- NaLi2Sc3N3Cl3 [Cm, monoclinic], (010) in-plane biaxial strain of +1.2%: HSE06 calculated bandgap 4.75 eV
- TaPtAl2 [I4/mmm], on the lattice of TaNiAl2: PBE calculated bandgap 0.00 eV
- Mg3CdZn4O8 [Pm], -2% uniaxial strain along [001]: r²SCANh calculated bandgap 2.24 eV
- Nb2O5 [Cmmm, orthorhombic], +0.8% uniaxial deformation along [100]: PBE calculated bandgap 1.37 eV; vs measured: unstrained Nb2O5 (amorphous): band gap = 3.4 eV
- trigonal Se [P3221], +3.6% biaxial strain in the (11-20) plane, other dimensions held: PBE+D3(BJ) calculated bandgap 0.25 eV; vs measured: unstrained Se (P3121): band gap = 1.74 eV
- ordered Sn0.5Si0.5O2 [C2, monoclinic], +0.8% uniaxial deformation along [010]: PBEsol calculated bandgap 2.97 eV
- CaZn3S4 [Amm2, orthorhombic]: WC calculated bandgap 1.84 eV
- SnGeBi2Sb2Te8 [P2]: HSE06 (remark: doubtful: the step to a band edge, which was taken from another method's bands, may not hold here) calculated bandgap 0.31 eV
- MoVTe4, isolated sheet: r²SCAN calculated bandgap 0.00 eV
- In2AlAs2Sb [P3m1, trigonal]: r²SCAN calculated bandgap 0.00 eV
- Ba2SrTi3O9 [Cmmm, orthorhombic], pressurized to 16 GPa: PBEsol calculated bandgap 1.90 eV
- SnGeSe2 [R-3m], +2.4% uniaxial strain along [11-20]: PBEsol calculated bandgap 0.00 eV
- Ga2Al2SbAs3 [Fmm2], +1.8% shear strain between [001] and [010]: HSE06@PBE calculated bandgap 1.20 eV
- VNbC2 [P4/mmm]: RPBE calculated bandgap 0.00 eV
- TaP [P-6m2, hexagonal], (0001) in-plane biaxial strain of +2.4%: PBEsol calculated bandgap 0.00 eV; vs measured: unstrained TaP (I41md): band gap = 0 eV (metallic, no gap)
- ordered Cd0.5Zn0.5S [Ima2, orthorhombic]: PBE+D3 calculated bandgap 1.40 eV
- Pb2HfSnO6 [I4mm, tetragonal]: PBE calculated bandgap 2.47 eV
- ZrSi2O6 [C222, orthorhombic], (001) in-plane biaxial strain of +1.5%: PBE0@PBE calculated bandgap 7.47 eV
- GaAl5As6 [Cm, monoclinic]: HSE06@PBE calculated bandgap 2.06 eV
- Hf3Zr3C2N2 [Pm], -0.8% biaxial strain in the (010) plane: LDA calculated bandgap 0.00 eV
- AlB3N4 [C2/m], at 2 GPa: PBE+D3(BJ) calculated bandgap 1.88 eV
- CaFCl [P4/nmm, tetragonal], +1.5% (001) biaxial strain, out-of-plane dimension fixed: r²SCAN+D3(BJ) calculated bandgap 6.31 eV
- hexagonal La2O2S, (10-10) in-plane biaxial strain of -1.2%: HSE06@PBE calculated bandgap 4.42 eV
- ordered GaAs0.2Sb0.8 [Imm2, orthorhombic], +1.5% [100] uniaxial strain, lateral dimensions fixed: PBE calculated bandgap 0.00 eV; vs measured: unstrained GaAs0.2Sb0.8 (alloy, F-43m): band gap = 0.68 eV (polycrystal, 300 K, optical)